Q: What does HSE06 give for Ge substituting for Cu in delafossite YCuO2 [R-3m] (1 in 7)?
A: The calculated widest gap near the Fermi level is 0.960 eV, the calculated gap between filled and empty levels is 0.960 eV and the net spin moment of the cell is 1 μB.
Measurements on undoped YCuO2 (phase not stated) find an optical gap of 3.5 eV.

Task: estimate the DD-r2SCANH result for TiGeO4 [Pmmm, orthorhombic].
Answer: calculated widest gap near the Fermi level 3.665 eV and calculated gap between filled and empty levels 3.665 eV

Q: What does HSE06 give for a neutral O vacancy (next to 2 Al and 1 Nb) in AlNbO4 [P2/c] (48-atom cell)?
A: The calculated widest gap near the Fermi level is 2.655 eV and the calculated gap between filled and empty levels is 1.968 eV.

Task: estimate the HSE06 result for Cs2NaTbCl6 [Fm-3m, cubic] (remark: doubtful).
Answer: calculated widest gap near the Fermi level 6.210 eV
Experiment gives Cs2NaTbCl6 (Fm-3m) an optical gap of 5.08 eV (nanostructure, UV-vis absorption).

Task: estimate the HSE06 result for substitutional Sb on the Si site (Sb_{Si}) in wadsleyite (dimagnesium silicate) (1 in every 4 substituted).
Answer: calculated widest gap near the Fermi level 2.292 eV, calculated gap between filled and empty levels 1.300 eV, net spin moment of the cell 1 μB and largest spin moment on one atom 0.213 μB
When undoped Mg2SiO4 (forsterite, olivine, Pnma) is measured, the band gap is 8.8 eV (approximate).

Q: What does B3LYP give for ordered Hf0.8Ti0.2S2 [P-3m1, trigonal]?
A: The calculated widest gap near the Fermi level is 1.627 eV and the calculated gap between filled and empty levels is 1.627 eV.

Q: What does r2SCAN give for neutral antisite As on the P sublattice (As_{P}) (site 5 of 6) in Ga2Al2P3As [P1, triclinic] (32-atom supercell)?
A: The calculated widest gap near the Fermi level is 1.665 eV and the calculated gap between filled and empty levels is 1.665 eV.

Q: What does TASK give for In2AlP3 [C2, monoclinic]?
A: The calculated widest gap near the Fermi level is 2.488 eV and the calculated gap between filled and empty levels is 2.488 eV.

Q: What does PBEsol give for Y3Sc2In2N7 [R3m, rhombohedral]?
A: The calculated widest gap near the Fermi level is 0.825 eV and the calculated gap between filled and empty levels is 0.825 eV.

Q: What does HISS give for Li substituting for Mg (site 1 of 2) in Mg3VO4 [Cmmm] (1 in 12) (remark: doubtful)?
A: The calculated widest gap near the Fermi level is 1.195 eV.

Task: estimate the r2SCAN result for a neutral vacant N site (Vac_{N}) in OsCd2C6N6 [P-31m, trigonal] (30-atom supercell).
Answer: calculated widest gap near the Fermi level 1.409 eV and calculated gap between filled and empty levels 0.715 eV

Task: estimate the mBEEF result for substitutional P on the Te site (P_{Te}) (next to 6 Ca) in SrCa2Te3 [P-3m1, trigonal] (doped with 16.7% phosphorus).
Answer: calculated widest gap near the Fermi level 1.391 eV and calculated gap between filled and empty levels 0.431 eV

Task: estimate the r2SCAN result for substitutional Ti on the vanadium site (Ti_{V}) in cubic zirconium pyrovanadate [Pa-3, cubic] (1 in every 8 substituted).
Answer: calculated widest gap near the Fermi level 2.586 eV and calculated gap between filled and empty levels 0.169 eV
When undoped ZrV2O7 (Pa-3) is measured, the optical gap is 2.05 eV (ceramic, 298 K, UV-vis absorption).

Q: What does HSE06 give for substitutional Mo on the As site (Mo_{As}) in BaMg2As2O8 [R-3, rhombohedral] (1 in every 8 substituted)?
A: The calculated widest gap near the Fermi level is 3.563 eV, the calculated gap between filled and empty levels is 1.902 eV, the net spin moment of the cell is 1 μB and the largest spin moment on one atom is 0.772 μB.

Q: What does MS1 give for a neutral vacant O site (Vac_{O}) (site 2 of 3) in BaPtAs2O8 [C2/m, monoclinic] (36-atom supercell)?
A: The calculated widest gap near the Fermi level is 1.942 eV and the calculated gap between filled and empty levels is 1.942 eV.

Q: What does HLE16 give for a neutral vacant Zr site (Vac_{Zr}) (next to 3 S and 3 Se) in Zr2Sn3S5Se5 [P3m1, trigonal] (45-atom supercell)?
A: The calculated widest gap near the Fermi level is 0.439 eV and the calculated gap between filled and empty levels is 0.439 eV.

Q: What does optB88-vdW give for Bi2Sb2Se3Te3 [C2/m, monoclinic]?
A: The calculated widest gap near the Fermi level is 0.212 eV and the calculated gap between filled and empty levels is 0.212 eV.

Task: estimate the HSE06 result for substitutional Si on the Sb site (Si_{Sb}) in InAlPSb [Pmc21, orthorhombic] (1 in every 8 substituted).
Answer: calculated widest gap near the Fermi level 0.762 eV and calculated gap between filled and empty levels 0.000 eV

Task: estimate the DD-RSH-CAM result for substitutional Te on the Cu site (Te_{Cu}) in chalcopyrite copper gallium disulfide (1 in every 8 substituted) (remark: doubtful).
Answer: calculated widest gap near the Fermi level 1.935 eV
When undoped CuGaS2 (chalcopyrite, I-42d) is measured, the band gap is 2.4 eV.

Task: estimate the HSE06+D3(BJ) result for Bi2OS2 [P4/nmm, tetragonal].
Answer: calculated widest gap near the Fermi level 1.248 eV and calculated gap between filled and empty levels 1.248 eV
As measured, it has an optical gap of 0.99 eV (from a Tauc plot that assumes a direct transition, at an unstated temperature, by diffuse reflectance, on a powder).

Task: estimate the r2SCAN+D3(BJ) result for substitutional vanadium on the In site in rocksalt indium(III) nitride (1 in every 16 substituted) (remark: doubtful: the run may have ended in a false, metastable or unconverged electronic or spin state).
Answer: calculated widest gap near the Fermi level 0.680 eV and calculated gap between filled and empty levels 0.000 eV
Measurements on undoped InN (P63mc) find a band gap of 0.7 eV (approximate).

Q: What does HSE06 give for substitutional Si on the C site (Si_{C}) (5-fold site) in dimagnesium tricarbide [C2/m, monoclinic] (1 in every 36 substituted)?
A: The calculated widest gap near the Fermi level is 1.899 eV and the calculated gap between filled and empty levels is 1.899 eV.

Q: What does DD-RSH-CAM give for CaCl2-type platinum(IV) oxide?
A: The calculated widest gap near the Fermi level is 2.162 eV and the calculated gap between filled and empty levels is 2.162 eV.
In the lab, PtO2 (P-3m1) shows a band gap of 1.8 eV (nanostructure, quoted from Jin et al.).

Task: estimate the PBEsol result for substitutional I on the Cl site (I_{Cl}) in Ba3In2O5Cl2 [I4/mmm, tetragonal] (1 in every 4 substituted).
Answer: calculated widest gap near the Fermi level 1.571 eV and calculated gap between filled and empty levels 1.571 eV

Task: estimate the PBEsol result for the neutral H interstitial (H_{i}) in K3NaZn2Sn2 [Pm, monoclinic] (32-atom supercell).
Answer: calculated widest gap near the Fermi level 0.215 eV and calculated gap between filled and empty levels 0.000 eV

Task: estimate the HSE06 result for substitutional Mn on the In site (Mn_{In}) in delafossite copper indium oxide (1 in every 7 substituted) (remark: doubtful).
Answer: calculated widest gap near the Fermi level 1.340 eV

Task: estimate the HSE06 result for Sc substituting for Zn in ZnTe [F-43m] (1 in 16).
Answer: calculated widest gap near the Fermi level 1.965 eV, calculated gap between filled and empty levels 0.164 eV, net spin moment of the cell 1 μB and largest spin moment on one atom 0.650 μB
Experiment gives undoped ZnTe (F-43m) a band gap of 2.39 eV (2 K).

Task: estimate the HSE06 result for Mg3Zn3S5Se [Cm, monoclinic].
Answer: calculated widest gap near the Fermi level 3.623 eV and calculated gap between filled and empty levels 3.623 eV

Q: What does Hartree-Fock give for In2GaAl3Sb6 [P-4m2, tetragonal]?
A: The calculated widest gap near the Fermi level is 6.116 eV and the calculated gap between filled and empty levels is 6.116 eV.

Task: estimate the PBEsol result for the neutral He interstitial (He_{i}) in bismuth trioxide [Pbcn, orthorhombic] (40-atom supercell).
Answer: calculated widest gap near the Fermi level 2.081 eV and calculated gap between filled and empty levels 2.081 eV
Measurements on undoped Bi2O3 (α) find a band gap of 2.85 eV (indirect).

Q: What does r2SCAN give for substitutional Cr on the Pt site (Cr_{Pt}) in Sr3CuPtO6 [C2/c, monoclinic] (1 in every 4 substituted) (remark: not the ground state)?
A: The calculated widest gap near the Fermi level is 0.674 eV and the calculated gap between filled and empty levels is 0.645 eV.

Task: estimate the AK13 result for zircon lutetium vanadate.
Answer: calculated widest gap near the Fermi level 3.440 eV and calculated gap between filled and empty levels 3.440 eV
Experiment gives it a band gap of 3.87 eV (luminescence excitation spectra).